| Compound | Symmetry | Case | experiment | Theory | Remark | Result |
|---|---|---|---|---|---|---|
| Ga2AlNP2 | Cm, #8 | neutral aluminum antisite on the phosphorus site (site 2 of 4), 36-atom cell | - | rev-vdW-DF2 | - | calculated energy of the lowest unoccupied state relative to the highest occupied state 0.000 eV |
| TaWMo2 | - | (010) slab, about 9 Å thick (on the ordered crystal's own axes), with Ru for the outermost Mo | - | HISS+SOC | - | work function Φ 4.7 eV |
| PdAsS(001) surface | P213, #198 | 8.9 Å film | - | r²SCAN+SOC | - | work function Φ 5.2 eV |
| Ni2Si | I4/mmm | - | Ni2Si (P63/mmc): volume 10.51 Å³/atom (diffraction) | r2SCAN meta-GGA | - | mean atomic volume 12 Å3/atom |
| MoNi3 | P63/mmc, #194 | neutral molybdenum antisite on the nickel site, 24-atom cell | - | HSE06 hybrid DFT | - | density of states within about 0.4 eV of the Fermi energy 0.529 states/eV per atom |
| MoRu7 | P-6m2, #187 | - | - | MVS | - | density of states within about 0.2 eV of the Fermi energy 0.888 states/eV per atom |
| V10Ga6C | P-31m, #162 | vanadium-site molybdenum (site 1 of 3), 1 in 20 | - | r2SCAN meta-GGA | - | density of states within about 0.4 eV of the Fermi energy 0.658 states/eV per atom |
| TaW3Se6Te2 | P-6m2, #187 | - | - | r²SCAN+rVV10 | - | unit cell dimension a 3.395 Å; unit-cell parameter c 26.73 Å |
| RhAg7 | Fm-3m | neutral Ag-on-Rh antisite, 32-atom cell | - | DFT (PBEsol) | - | density of states within about 0.4 eV of the Fermi energy 0.365 states/eV per atom |
| orthorhombic perovskite lanthanum indate | - | - | - | SevenNet-l3i5 (machine-learned potential) | - | formation enthalpy -2.5 eV atom⁻¹ |
| MgCd4SeTe4 | Cm, #8 | - | - | PET-MAD-S 1.6 (machine-learned potential) | - | formation enthalpy -0.7 eV atom⁻¹ |
| La2YAg | C2/m, #12 | neutral silver vacancy, 32-atom cell, from the pure elements | - | r2SCAN meta-GGA | - | defect formation enthalpy ΔHf 1.2 eV |
| InGa7PSb7 | Cm | - | - | HSE06 hybrid DFT | - | calculated largest energy gap near the Fermi level 0.750 eV; calculated energy of the lowest unoccupied state relative to the highest occupied state 0.750 eV |
| Ti6Ga2As | P-62m | - | - | r2SCAN meta-GGA | - | unit cell dimension a 7.019 Å; unit-cell parameter c 3.447 Å; theoretical density 5.663 g/cc; avg. NN distance rNN 2.626 Å; minimum nearest-neighbour distance 2.534 Å |
| Pd2InGa2 | Cm, #8 | - | - | DFT (PBEsol) | - | mean atomic volume 17 Å3/atom |
| Zr2Pt3PdSi4 | P-4m2, #115 | neutral silicon vacancy (site 2 of 3), 40-atom cell, from the pure elements | - | r2SCAN meta-GGA | - | defect formation enthalpy ΔHf 1.6 eV |
| Ru3Co2Ni2(010) surface | Cm, #8 | 5.1 Å film | - | HSE06 hybrid DFT | - | calculated energy band gap 0.0 eV |
| TaNb2WC4(11-20) surface | R3m, #160 | 7.8 Å film | - | HSEsol | - | work function Φ 4.1 eV |
| ordered WSe1.5Te0.5 | P1, #1 | selenium-site bismuth (site 5 of 6), 1 in 12 | - | r²SCAN+D3(BJ) | - | ΔE_sub 2.5 eV |
| AgIn5 | - | (110) slab, about 9 Å thick | - | DFT-LDA | - | work function Φ 4.3 eV |
| monoclinic wolframite-type copper tungstate | - | - | - | PBEsol+SOC | not the ground state | net spin moment 0.2 μB per atom |
| Hf3Co2Cu3 | P31m, #157 | cobalt-site iridium, 1 in 6 | - | r2SCAN meta-GGA | - | ΔE_sub -1.0 eV |
| LaCu3Ni2 | P6/mmm, #191 | - | - | r2SCAN meta-GGA | - | density of states within about 0.4 eV of the Fermi energy 0.413 states/eV per atom |
| SrMg6La5 | Immm | (100) surface, 8.3 Å film | - | r2SCAN meta-GGA | - | density of states within about 0.2 eV of the Fermi energy 1.052 states/eV per atom |
| SrRh2Ga2(010) surface | Fddd, #70 | 10.5 Å film | - | r2SCAN meta-GGA | - | calculated energy band gap 0.0 eV |
| La4InCl5 | P-1 | Se substituting for Cl (site 2 of 3), 1 in 20 | - | PET-OMAD-S (machine-learned potential) | - | ΔE_sub 0.1 eV |
| Mg6Ir2Rh(10-10) surface | P-3m1, #164 | 7.8 Å film | - | vdW-DF2 | - | calculated energy band gap 0.0 eV |
| Fe2Al | I4/mmm, #139 | - | - | MEAM (force field) | - | lowest q = 0 optical phonon frequency ν_opt (minus sign if imaginary) 227.0 cm⁻¹ |
| K4BiSb3S4Se4 | Cm, #8 | - | - | r2SCAN meta-GGA | doubtful: it includes the strain energy of another functional's geometry | formation enthalpy -0.8 eV atom⁻¹ |
| HfZrTi2Se8 | - | selenium-site arsenic (next to 2 Ti and 1 Zr) in a sheet, 1 in 32 | - | r2SCAN meta-GGA | doubtful: a missing or small moment may come from starting with too little spin, or none | calculated energy of the lowest unoccupied state relative to the highest occupied state 0.000 eV |
| Fe3As | Pm-3m | - | - | MACE-MPA-0 (machine-learned potential) | - | formation enthalpy 0.0 eV atom⁻¹ |
| ScTi3In3(0001) surface | P63/m, #176 | 11.7 Å film | - | r2SCAN meta-GGA | - | avg. NN distance rNN 2.846 Å; separation of the film's two opposite outermost atomic planes 9.759 Å; minimum nearest-neighbour distance 2.769 Å |